## Ir1 Nb1 Si1 in F-43m
PBEsol results
Hill-averaged shear modulus G_H: 88.29 GPa
VRH-averaged elastic modulus E: 233.7 GPa
elastic modulus C11: 309.5 GPa
elastic modulus C12: 176.2 GPa
elastic modulus C44: 106.6 GPa

## CsPbBiF6 in P312
PBEsol results
incompressibility: 19 GPa

## Co2 Mo1 Ta1 in Cmmm
r2SCAN results
formation energy per atom: 0.09 eV per atom

## Mo4 S5 Se3 in P3m1
r²SCAN+D3(BJ) results
V/N: 18.8 Å^3/atom

## As3 B2 Ga2 Sb1 in Cm
HSE06 results
electron effective mass: 0.34 m0

## F2 H1 Li3 in P-3m1
HSE06+BSE results
E_B of the lowest-lying direct exciton: 1.587 eV
lowest optically allowed excitonic transition energy: 5.325 eV
refractive index n at 589 nm with electron-hole interaction: 1.732

## α-chromium metal
LDA results
N(E) within ~0.4 eV of E_F: 0.752 states/eV per atom
Hill-averaged shear modulus G_H: 138.1 GPa
VRH-averaged elastic modulus E: 359.5 GPa
elastic modulus C11: 573.3 GPa
elastic modulus C12: 165.1 GPa
elastic modulus C44: 105.9 GPa
expt.: shear modulus = 115 GPa (handbook value), Young's modulus = 279 GPa (bcc), C11 = 350 GPa (single crystal, 300 K), C12 = 67.8 GPa (single crystal, 293 K), C44 = 99 GPa (bcc, 298 K)

## HgCd3O4 in Pmmm
r2SCAN results
mass per unit volume: 9.343 g/cm³
mean distance to the closest neighbouring atom: 2.347 Å
lattice parameter a: 3.362 Å
unit cell dimension b: 4.719 Å
c lattice constant: 6.741 Å
Hg-site bond length averaged over the 6 nearest neighbours: 2.411 Å